Calculated properties

With HSEsol, we obtain for Rb2MgCdAs2 (space group P-4m2) (constrained to the K2MgCdAs2 lattice) a calculated band gap of 1.29 eV. Calculations on MgCN2 (space group R-3m) (+0.5% biaxial strain in the (11-20) plane) with HSE12s yield a calculated band gap of 5.17 eV. Calculations on Ta3W2Ru (space group P4/mmm) with hybrid DFT (HSE06) yield a calculated band gap of 0.00 eV. With DFT (PBEsol), we obtain for BaZn2GeAl (space group I4mm) a calculated band gap of 0.00 eV. With hybrid DFT (HSE06), we obtain for Sn3SiO8 (space group P3) a calculated band gap of 4.23 eV. Calculations on SrLaNaSSe2 (space group Cmcm) with hybrid DFT (HSE06) yield a calculated band gap of 2.55 eV. Calculations on NaCu3SSe (space group P3m1) with hybrid DFT (HSE06) yield a calculated band gap of 2.00 eV. In the lab, unstrained PdTe (P63/mmc) shows a band gap of 0 eV (a metal, no gap). With DFT (PBEsol), we obtain for kotulskite (PdTe) (space group P63/mmc) (-1.5% uniaxial strain along [0001]) a calculated band gap of 0.00 eV.